DFT results

| compound | space group | case | functional | remark | result | experiment |
|---|---|---|---|---|---|---|
| δ2-MoN | - | - | PBEsol | - | cell volume per atom 10 Å3/atom | MoN (P63mc): volume = 10.01 Å³/atom (diffraction) |
| Hf2SnTe6 | P-3m1 | Bi substituting for Sn, 1 in 4 | PET-OMat-S (machine-learned potential) | doubtful: it includes the strain energy of another functional's geometry | substitutional energy 0.4 eV | - |
| VNi3Te8 | C2/m, No. 12 | freestanding sheet, 1-layer | rVV10 | - | E_vac − EF 4.8 eV | - |
| Cd3Zn2S3Se2 | Cm, No. 8 | Sb-for-S substitution (Sb_S) (next to 1 Cd and 3 Zn), sublattice concentration 1/9 | PBE | doubtful: the moment doesn't fit the electron count, so bands are partly filled on this k-mesh | total spin moment per cell 0.895 Bohr magnetons; largest atomic spin magnetic moment 0.379 Bohr magnetons | - |